Computed values

When C₄H₄TlI₃N₂ (P1̄) is calculated with HSE06+D3(BJ), the computed smallest direct gap is 2.890 eV and the harmonic mean of the directional hole effective masses is 2.629 m_0.
When KPH (P1) is calculated with hybrid DFT (HSE06), the computed smallest direct gap is 2.867 eV.
We ran GLLB-SC on Rb₃KZn₂Pb₂ (Pm) (-2.25% biaxial strain parallel to (001)) and found that its computed smallest direct gap is 1.178 eV.
When In₂Si₂O₇ (C2/m) (-4.5% biaxial strain parallel to (010)) is calculated with DFT (PBEsol), the computed smallest direct gap is 2.828 eV.
When Sc4GaN5 (I-4m2) is calculated with hybrid DFT (HSE06), the computed smallest direct gap is 3.479 eV.
When SbPbF7 (P-1) is calculated with DD-RSH-CAM+SOC, the computed smallest direct gap is 7.913 eV.
We ran hybrid DFT (HSE06) on Tl2Te (P-3m1) and found that its computed smallest direct gap is 0.890 eV.
We ran hybrid DFT (HSE06) on stannite Cu₂HgGeS₄ (+2% biaxial strain parallel to (100)) and found that its computed smallest direct gap is 1.128 eV, its E_strained − E_unstrained is 3.882 meV atom⁻¹ and its mean in-plane stress σ∥ (positive = tensile) is 1.526 GPa. When unstrained Cu2HgGeS4 (high-temperature orthorhombic, Pmn21) is measured, the band gap is 1.6 eV.
When Al₅NAs₂P₂ (R3m) is calculated with hybrid DFT (HSE06), the computed smallest direct gap is 0.670 eV and the harmonic mean of the directional hole effective masses is 0.326 m_0.
We ran DFT (r2SCAN) on Al₅Ga₂P₆As (R3m) and found that its computed smallest direct gap is 2.207 eV.
We ran hybrid DFT (HSE06) on Pb₄GeS₅ (I4) and found that its computed smallest direct gap is 1.065 eV and its median optical transition energy is 3.491 eV.
We ran HSE06+D3(BJ) on KrF3 (P21/c) (at 0.5 GPa) and found that its computed smallest direct gap is 4.938 eV.
We ran B3LYP on Ba₃Sr₅Ti₈O₂₄ (P4/mmm) and found that its computed smallest direct gap is 3.518 eV.
We ran hybrid DFT (HSE06) on C₁₄H₁₄PtO₁₆ (P1̄) and found that its computed smallest direct gap is 2.982 eV.
We ran hybrid DFT (HSE06) on In₅Ga₃Se₈ (Pm) and found that its computed smallest direct gap is 1.713 eV and its harmonic mean of the directional hole effective masses is 0.439 m_0.
We ran DFT (PBEsol) on LiInC (P6₃/mmc) and found that its computed smallest direct gap is 0.294 eV.
When wurtzite-derived Mg₂PN₃ (+0.75% axial strain in the [001] direction) is calculated with RS-DDH, the computed smallest direct gap is 6.488 eV and the median optical transition energy is 11.47 eV.
We ran DFT (r2SCAN) on Ba4Zr3O10 (I4/mmm) and found that its computed smallest direct gap is 3.855 eV.
When ZnSnP₁₄ (Pnma) (-3% axial strain in the [010] direction) is calculated with DFT (PBEsol), the computed smallest direct gap is 0.869 eV. Experiment gives unstrained ZnSnP14 (Pnma) a band gap of 1.6 eV.
When scheelite-type LuVO₄ (I4₁/a) (-0.8% biaxial strain parallel to (001)) is calculated with hybrid DFT (HSE06), the computed smallest direct gap is 4.323 eV, the harmonic mean of the directional hole effective masses is 2.167 m_0, the E_strained − E_unstrained is 1.509 meV atom⁻¹ and the mean in-plane stress σ∥ (positive = tensile) is -2.519 GPa. Measurements on unstrained LuVO4 (I41/amd) find a band gap of 3.79 eV (normal-incidence reflectance maximum).
When LiGaSe₂ (I4̄2d) is calculated with WC, the computed smallest direct gap is 2.083 eV. When it is measured, the band gap is 3.4 eV (powder, optical band gap).
When Ag3PS4 (I-42m) is calculated with evGW@r²SCAN, the computed smallest direct gap is 2.734 eV. When Ag3PS4 (Pmn21) is measured, the band gap is 2.43 eV (powder, diffuse reflectance).
We ran GW (G0W0 from r²SCAN) on tetradymite (Bi₂Te₂S) (R3̄m) and found that its computed smallest direct gap is 0.726 eV. As measured, Bi2Te2S (R-3m) has a band gap of 0.22 eV (polycrystal, from the Seebeck coefficient against temperature).
When InGa4PAs4 (R3m) (at 2 GPa) is calculated with GAM (remark: doubtful: the gap is so narrow that the bands may be crossed or inverted), the computed smallest direct gap is 0.068 eV.
We ran GW (G0W0 from r²SCAN) on MoO₃ (Cmcm) and found that its computed smallest direct gap is 1.564 eV. Experimentally, MoO3 (orthorhombic alpha-MoO3, Pnma) has a smallest direct gap of 3.2 eV (nanostructure, diffuse reflectance spectroscopy).
We ran B1WC on TeAsI (C2/m) and found that its computed smallest direct gap is 1.436 eV.
When SnTe₂ (P2₁/c) is calculated with HSE06+D3(BJ), the computed smallest direct gap is 1.168 eV.
We ran DFT (PBEsol) on Cs₂ZnS₂ (Ibam) (at the lattice parameters of Rb₂ZnS₂) and found that its computed smallest direct gap is 2.906 eV.
When Cs₂SnCl₂At₂ (I4/mmm) (2 GPa) is calculated with HSE12, the computed smallest direct gap is 1.972 eV and the harmonic mean of the directional hole effective masses is 0.239 m_0.
We ran hybrid DFT (HSE06) on α-PbO2-type SnO2 (Pbcn) (+2.4% uniaxial strain along [001]) and found that its computed smallest direct gap is 3.045 eV, its median optical transition energy is 10.95 eV, its E_strained − E_unstrained is 4.976 meV atom⁻¹ and its uniaxial normal stress (compression negative) is 5.830 GPa. Measurements on SnO2 (Pbcn) find a band gap of 3.74 eV (film, optical transmission).
We ran hybrid DFT (HSE06) on Ca₂B₂SiO₇ (P4̄2₁m) and found that its computed smallest direct gap is 7.840 eV.
When PbCdSe₂ (Pmmn) is calculated with hybrid DFT (HSE06), the computed smallest direct gap is 1.442 eV.